Ti3Mo2Ru5 (P4/mmm, No. 123) was studied in DFT (PBEsol), where its mean atomic volume equals 14.2 Å³/atom.
YNiIn (P-62m, No. 189) was studied in r2SCAN meta-GGA, where its mean atomic volume equals 20.0 Å³/atom.
Within r2SCAN+D3(BJ), NbPt4Se8Te2 (P3m1, No. 156) is found to have a mean atomic volume of 22.4 Å³/atom.
SrAg2Te2 (P-3m1, No. 164) was studied in MACE-MPA-0 (machine-learned potential), where its mean atomic volume equals 30.0 Å³/atom.
Within DFT (PBEsol), TaCo3 (P63/mmc, No. 194) is found to have a mean atomic volume of 11.6 Å³/atom. As measured, TaCo3 (Pm-3m) has a volume of 12.36 Å³/atom (diffraction).
CrPd2Au6 (C2/m) was studied in MACE-MPA-0 (machine-learned potential), where its mean atomic volume equals 17.1 Å³/atom.
Be2F3I (Cm, No. 8) (+0.5% uniaxial strain along [010]) was studied in PET-OMAD-S+D3(BJ) (machine-learned potential), where its mean atomic volume equals 18.4 Å³/atom.
Within TM, Pb2TiO4 (I4/mmm, No. 139) (at 9 GPa) is found to have a mean atomic volume of 13.3 Å³/atom.
TiMoP2 (P63/mmc, No. 194) was studied in PET-OMat-S (machine-learned potential), where its mean atomic volume equals 14.8 Å³/atom.
AlO (Imm2, No. 44) was studied in DFT (PBEsol), where its mean atomic volume equals 14.7 Å³/atom.
CH4Bi2O (P-421m) (at 3 GPa) was studied in rVV10, where its mean atomic volume equals 18.3 Å³/atom.
C14H10N4Se4 (P-1, No. 2) (at 1 GPa) was studied in r2SCAN+D3(BJ), where its mean atomic volume equals 10.7 Å³/atom.
MgPt2Al (P4/mmm) (+0.5% uniaxial strain along [001]) was studied in PET-OMAD-S (machine-learned potential), where its mean atomic volume equals 14.9 Å³/atom.
Bi2CuAgO4 (P-6m2) was studied in HSE06 hybrid DFT, where its mean atomic volume equals 17.8 Å³/atom.
Within HSE06 hybrid DFT, Pt2Cu2Zn (R-3m, No. 166) is found to have a mean atomic volume of 13.8 Å³/atom.
Within PET-OMat-S (machine-learned potential), BaNiSi (P213, No. 198) is found to have a mean atomic volume of 23.0 Å³/atom.
BeZnHg4S2Se4 (Cm, No. 8) was studied in DFT (PBEsol), where its mean atomic volume equals 24.1 Å³/atom.
Within PET-MAD-S 1.6 (machine-learned potential), UCoGa5 (P4/mmm, No. 123) (+0.5% biaxial strain in the (001) plane) is found to have a mean atomic volume of 16.7 Å³/atom. Experiment gives unstrained UCoGa5 (P4/mmm) a volume of 17.24 Å³/atom (diffraction).
Sc4N2Se3 (C2/m) was studied in BEEF-vdW, where its mean atomic volume equals 19.6 Å³/atom.
Nb5Pb (Cmmm, No. 65) was studied in PET-MAD-S 1.6 (machine-learned potential), where its mean atomic volume equals 19.0 Å³/atom.
Within r2SCAN meta-GGA, Sr2Pt3ZnSb4 (P-4m2, No. 115) is found to have a mean atomic volume of 23.6 Å³/atom.
Within PET-MAD-S 1.6+D3(BJ) (machine-learned potential), chalcopyrite AgInSe2 (I-42d) is found to have a mean atomic volume of 27.5 Å³/atom. In the lab, it shows a volume of 27.27 Å³/atom (diffraction).
Pb2CdS2Se (Immm, No. 71) was studied in HSE06 hybrid DFT, where its mean atomic volume equals 25.3 Å³/atom.
Within PET-OMAD-S (machine-learned potential), Ag8In (I4/mmm, No. 139) is found to have a mean atomic volume of 17.1 Å³/atom.
CoWP2 (P63/mmc, No. 194) was studied in PET-OMat-S (machine-learned potential), where its mean atomic volume equals 13.2 Å³/atom.
AgGaTe2 (P-4m2) was studied in DFT (PBEsol), where its mean atomic volume equals 29.8 Å³/atom. Experimentally, AgGaTe2 (I-42d) has a volume of 29.51 Å³/atom (diffraction).
Within MACE-MPA-0 (machine-learned potential), Mn2NiAl3 (P4/mmm, No. 123) is found to have a mean atomic volume of 12.9 Å³/atom.
La5AgS8 (I-4, No. 82) (-0.8% biaxial strain in the (100) plane) was studied in r2SCAN meta-GGA, where its mean atomic volume equals 23.5 Å³/atom.
B8P6SbAs (Amm2, No. 38) (-2.4% uniaxial strain along [001]) was studied in r2SCAN meta-GGA, where its mean atomic volume equals 12.4 Å³/atom.
LaZnSi2 (P21/m) was studied in BEEF-vdW, where its mean atomic volume equals 20.2 Å³/atom.
Within AM05, MgCd2ZnSe4 (P-42m, No. 111) is found to have a mean atomic volume of 26.3 Å³/atom.
Within SOGGA, TaSi2 (C2/m, No. 12) is found to have a mean atomic volume of 15.7 Å³/atom. Experiment gives TaSi2 (P6422) a volume of 14.47 Å³/atom (diffraction).